Calculations on BeTa [Cmcm] with r2SCAN yield a density of 12.09 g/cc, a nearest-neighbor distance averaged over all atoms of 2.290 Å, a unit-cell parameter a of 3.396 Å, a unit-cell parameter b of 9.154 Å, a cell length c of 3.357 Å and a ⟨dNN⟩ (Ta site, 13-fold coordination) of 2.793 Å. With PBEsol, we obtain for orthorhombic Au1 Mg1 Rb1 Se2 [Cmme, no. 67] a static dielectric constant of 12.2. With HSE06, we obtain for trigonal As7 B8 P1 [P3m1, no. 156] a theoretical E_gap of 1.72 eV. Calculations on rhombohedral BaSiF6 (barium fluosilicate) [R-3m, no. 166] (uniaxially strained by +3% along [0001]) with r2SCAN+SOC yield a ΔE vs. the undeformed cell of 3.947 meV atom⁻¹ and a tension-positive uniaxial stress of 3.034 GPa. Calculations on orthorhombic Cl4 Ge1 Na2 [Cmmm, no. 65] with HISS yield a polycrystalline transverse sound velocity of 2.083 km s⁻¹ and a θD from elastic constants of 233.1 K. Calculations on monoclinic S1 Se2 Si2 Te1 [Cm, no. 8] with r2SCAN+D3(BJ) yield an electron band mass of 0.69 mₑ. Calculations on PbHgS2 [P3m1] with r2SCAN yield a formation energy from the elements of -0.34 eV per atom. With HSE06, we obtain for tetragonal Li5 P1 Se1 [P4/mmm, no. 123] a theoretical smallest direct gap of 2.808 eV. Calculations on tetragonal K2 Se4 Tl1 V1 [I-42m, no. 121] (under 1 GPa) with r2SCAN yield a theoretical E_gap of 1.46 eV. With r2SCAN, we obtain for trigonal Cu2 F6 Sr1 [P-31m, no. 162] (keeping the SrNi2F6 lattice) a maximum local spin moment of 0.784 μ_B. Calculations on orthorhombic Mo1 Ru2 W1 [Pmmm, no. 47] with optPBE-vdW yield a volume of 15.0 Å³ per atom. Calculations on tetragonal Cd1 Mg1 S2 [P-4m2, no. 115] ((001) in-plane biaxial strain of -3.6%) with r2SCAN yield a volume of 23.4 Å³ per atom. Calculations on trigonal Mo1 S1 Se3 Ta1 [P3m1, no. 156] with r2SCAN+D3(BJ) yield a DOS within ~0.2 eV of EF of 0.408 states/eV per atom. With EAM (force field), we obtain for cubic Ag3 Pt1 [Pm-3m, no. 221] ((111) in-plane biaxial strain of +2%) (remark: without LO-TO splitting) a top zone-centre optical mode of 189 cm⁻¹. With r2SCAN+rVV10, we obtain for Ni2Ge3O8 [C2/m] (remark: doubtful) a hole conductivity effective mass (directional harmonic mean) of 1.844 mₑ. Calculations on trigonal Ag2 Al3 [P-3m1, no. 164] with PBEsol yield a theoretical E_gap of 0.00 eV. Calculations on orthorhombic As4 B2 Ga1 In1 [Amm2, no. 38] with r2SCAN (remark: doubtful: the gap is so narrow that the bands may be inverted) yield a hole conductivity effective mass (directional harmonic mean) of 0.135 mₑ. With WC, we obtain for ZrWIr6 [P4/mmm] a DOS within ~0.2 eV of EF of 0.398 states/eV per atom. With r2SCAN, we obtain for monoclinic Ca1 Se2 Sn1 Sr2 Te2 [P2/m, no. 10] a lowest optical-branch frequency at the BZ center (negative for an imaginary mode) of -44.02 cm⁻¹, a mean electronic dielectric constant ε∞ of 6.882 and a polarization-averaged long-wavelength refractive index of 2.623. With SCAN+rVV10, we obtain for trigonal Au1 Ni1 Pd1 Sn1 [P3m1, no. 156] a formation energy from the elements of -0.08 eV per atom. Calculations on B3N2P [Imm2] with r2SCAN yield a volume of 7.7 Å³ per atom. With PET-OMat-S (machine-learned potential), we obtain for TaAlCu4 [F-43m] a modulus of rigidity (Hill average) of 39.13 GPa, an E_VRH of 108.5 GPa, an elastic stiffness coefficient c11 of 183.4 GPa, an elastic stiffness coefficient c12 of 146.0 GPa, an elastic stiffness coefficient c44 of 63.89 GPa and a Voigt-Reuss-Hill Poisson ratio ν_VRH of 0.386. Calculations on tetragonal Ir1 Ru2 Si3 [P4/mmm, no. 123] with r2SCAN yield a formation energy from the elements of -0.50 eV per atom. With PET-OMAD-S (machine-learned potential), we obtain for tetragonal As1 Au1 In2 Te2 [I-4m2, no. 119] (remark: without LO-TO splitting) a top zone-centre optical mode of 201 cm⁻¹. With MACE-MPA-0 (machine-learned potential), we obtain for TiCuAl [P63/mmc] a modulus of rigidity (Hill average) of 66.35 GPa, an E_VRH of 167.0 GPa, an elastic stiffness coefficient c11 of 253.1 GPa, an elastic stiffness coefficient c12 of 81.93 GPa, an elastic stiffness coefficient c13 of 71.35 GPa and an elastic stiffness coefficient c33 of 133.8 GPa. With DD-PBE0, we obtain for rhombohedral Al1 S1 Si1 [R-3m, no. 166] a theoretical smallest direct gap of 2.251 eV. Calculations on tetragonal Ag1 Ni1 Sn1 [P42/mmc, no. 131] with PBEsol yield an elastic stiffness coefficient c33 of 186.5 GPa, an elastic stiffness coefficient c44 of 45.15 GPa, a Voigt-Reuss-Hill Poisson ratio ν_VRH of 0.344, a polycrystalline longitudinal elastic wave velocity vl of 4.283 km s⁻¹, a polycrystalline transverse sound velocity of 2.088 km s⁻¹ and a θD from elastic constants of 267.6 K. With HSE06, we obtain for MgSc2Se2Te2 [P1] (on the lattice of MgGa2Se2Te2) a theoretical smallest direct gap of 2.480 eV. Calculations on cubic Ga4 Mn1 [Im-3m, no. 229] with HSE06 yield a DOS within ~0.4 eV of EF of 0.233 states/eV per atom and a maximum local spin moment of 2.998 μ_B. In experiments on Ga4 Mn1 (Im-3m), the ordered moment is 0.8 μB (for Mn, at 1.5 K, by neutron powder diffraction, on a polycrystal). With SCAN, we obtain for hexagonal Ag3 Ga2 Sr1 [P6/mmm, no. 191] a formation energy from the elements of -0.27 eV per atom. Calculations on trigonal silver fulminate (AgNCO) [R-3, no. 148] (under 12 GPa) with r2SCAN (remark: doubtful: two programs disagree under PBEsol) yield a d_max from N to its first coordination shell of 1.229 Å. With rev-vdW-DF2, we obtain for tetragonal Ni2B (dinickel boride) [I4/mcm, no. 140] (uniaxially strained by -2.4% along [001]) a DOS within ~0.2 eV of EF of 0.637 states/eV per atom.